DFT results

| compound | space group | system | experiment | theory | remark | electron affinity [eV] |
|---|---|---|---|---|---|---|
| NiCl2 | P6_3mc, hexagonal | isolated sheet, 1 layer | - | r²SCAN+rVV10 | - | 4.9 |
| Zn2NBr | Pna21 | (100) surface, 9.3 Å film | - | vdW-DF-cx | - | 3.9 |
| KLi2AsBr6(10-10) slab | R-3, rhombohedral | 7.7 Å film | - | HSE03 | - | 4.9 |
| RbGeF2Cl | P21/m | (010) surface, 12.0 Å film | - | r²SCAN-L | - | 2.1 |
| PbSe2 | Pa-3 | (110) surface, 5.1 Å film | - | HSE06 | - | 3.3 |
| CoCl3 | P-31m, trigonal | isolated sheet, 4 layers | - | rVV10 | - | 5.7 |
| HfZrS4 | - | isolated sheet | - | r²SCAN+D3(BJ)-ATM | - | 5.2 |
| Ge5Si(100) slab | P2_1/m, monoclinic | 13.8 Å film, hydrogen-capped | - | PBEsol | - | 3.7 |
| Rb2AgAuH6(100) slab | I4/mmm, tetragonal | 8.7 Å film | - | PBEsol | - | 2.4 |
| BaLaS2F | P4/nmm | (100) surface, 8.3 Å film | - | r²SCAN+SOC | - | 3.4 |
| Li4SeO5(001) slab | C2/c, monoclinic | 11.6 Å film | - | LDA | - | 2.8 |
| Ba2AuN2(010) slab | C2/c, monoclinic | 4.3 Å film | - | r²SCAN+D4 | - | 1.6 |
| Ga5P3Sb2 | Imm2 | (100) surface, 8.1 Å film | - | r²SCAN+D3(BJ) | - | 4.0 |
| GaAlSe3 | C2/m, monoclinic | isolated sheet, 2 layers | - | rev-vdW-DF2 | - | 4.8 |
| YbOBr | P4/nmm, tetragonal | isolated sheet, 3 layers | - | optB86b-vdW | 4f levels left out | 2.9 |
| CsZnI3(110) slab | C2/m, monoclinic | 8.2 Å film | - | PBEsol | - | 2.4 |
| CdZnS2 | Pmn21 | (110) surface, 13.7 Å film | - | N12-SX | - | 3.5 |
| Hg3S2Te(010) slab | Cc, monoclinic | 19.4 Å film | - | r²SCAN | - | 5.1 |
| Hg5SeTe4(100) slab | I-4, tetragonal | 20.3 Å film | - | PBEsol | - | 4.7 |
| IrBiSe(100) slab | P2_1/c, monoclinic | 12.7 Å film | - | BEEF-vdW | - | 4.5 |
| Ba2AlSiP(010) slab | P2_1/m, monoclinic | 17.3 Å film | - | LDA | - | 3.0 |
| CaZrO3 | - | thin (010)-oriented layer, about 10 Å thick (on the ordered crystal's own axes), with Zn for the outermost Ca | - | HISS | - | 3.0 |
| CaTi2WO8(100) slab | C2/m, monoclinic | 10.5 Å film | - | PBEsol | - | 5.0 |
| Rb2MgCl2Br2(001) slab | I4/mmm, tetragonal | 8.4 Å film | - | SCAN | - | 1.1 |
| ScInSe2(11-20) slab | R-3m, rhombohedral | 5.8 Å film | - | HSE06 | - | 3.5 |
| SnSe | P21/m | sheet, 2 layers | SnSe (orthorhombic (GeS-type, Pnma)): electron affinity 4.03 eV ((100) face, photoemission plus optical absorption) | r²SCAN | doubtful: the cells may differ in a second way, such as a distortion that only some of them made, so their differences needn't come from the stated change | 3.4 |
| RaAg2SnS4(010) slab | I222, orthorhombic | 3.6 Å film | - | HSE06 | - | 3.4 |
| PbZnSeTe | P3m1, trigonal | isolated sheet, 1 layer | - | HSE06+D3 | doubtful | 4.2 |
| AgSbSe(010) slab | Pnma, orthorhombic | 6.4 Å film | - | r²SCAN | - | 4.1 |
| MgZnSi2O6 | C2/c | (001) surface, 5.0 Å film | - | PBEsol | - | 3.1 |
| Na2Li2CaBi2(11-20) slab | R-3m, rhombohedral | 12.3 Å film | - | r²SCAN | - | 2.9 |
| Sn3GeS4Se4 | Pm, monoclinic | isolated sheet, 1 layer | - | HSE06+D3 | - | 5.2 |